Computed values

PBE+U predicts that orthorhombic CsMnNiF6 (space group Imma, #74) has a lattice constant a of 7.264 Å, a length of lattice vector b of 7.746 Å and a lattice parameter c of 10.32 Å.
PBE gives FeO (space group Fm-3m) (+1% biaxial strain in the (001) plane, other dimensions held) a magnetic moment per atom of 2.00 μB per atom.
PBE gives Ag2SnF6 (space group P-31m) an E_form of -1.84 eV atom⁻¹.
PET-OMat-S (machine-learned potential) gives InGa3Al2N6 (space group Cm) (+1.5% biaxial strain in the (010) plane) a strain energy of 5.755 meV atom⁻¹ and a ⟨σ∥⟩ (tension positive) of 5.091 GPa.
LDA gives tetragonal Hf2V3N5 (space group I4/mmm, #139) (keeping the Hf2Zr3N5 lattice) a calculated electronic band gap of 0.00 eV.
MACE-MPA-0 (machine-learned potential) predicts that monoclinic InGaAl2AsSb3 (space group Pm, #6) (-1% strain applied along the [010] axis) has a strain energy of 0.557 meV atom⁻¹ and a uniaxial normal stress (compression negative) of -0.601 GPa.
GFN1-xTB (tight binding) gives tetragonal WS3 (space group P4/nmm, #129) (external pressure of 4 GPa) a ΔH relative to P6/mmm of -61.17 meV atom⁻¹.
HSEsol predicts that tetragonal Zn3S2Te (space group I-4m2, #119) (-1.5% isotropic strain within the (001) plane) has a calculated electronic band gap of 1.82 eV.
PBEsol gives GaInO3 (space group R32) (remark: doubtful) a directionally averaged hole effective mass (harmonic mean) of 2.447 m₀.
LAK predicts that rhombohedral GeSi7 (space group R3m, #160) has a directionally averaged hole effective mass (harmonic mean) of 0.222 m₀.
PBEsol gives tetragonal Hf3ZrO8 (space group I-42m, #121) (+2% strain applied along the [001] axis) a cell volume per atom of 11.1 Å^3/atom.
In experiments on CuGaO2 (R-3m) at ambient pressure, the volume is 11.32 Å³/atom (diffraction). r2SCAN+D3(BJ) predicts that tetragonal CuGaO2 (space group I4mm, #107) (external pressure of 4 GPa) has a cell volume per atom of 12.1 Å^3/atom.